Simulation summary

With r²SCAN, we obtain for orthorhombic TiOCl in Pmmn a V/N of 17.6 Å³ per atom. When TiOCl (Pmmn) is measured, the volume is 17.14 Å³/atom (diffraction).

Calculations on cubic TaTc in Pm-3m with PBEsol with the coupling to phonons yield a γ of 1.28 mJ/(mol K²).

Calculations on Cs2LiCeCl6 in Fm-3m with LDA yield an absorption length at 30.4 nm (TDDFT) of 99.0 nm, an absorption length at 58.4 nm (TDDFT) of 11.8 nm, a R(30.4 nm) from TDDFT of 0.46 %, a R(58.4 nm) from TDDFT of 7.5 % and a ratio of the absorption depth at 30.4 nm to that at 58.4 nm of 8.4.

With HSE, we obtain for NbO2Br in Pnma a calculated band gap of 2.72 eV.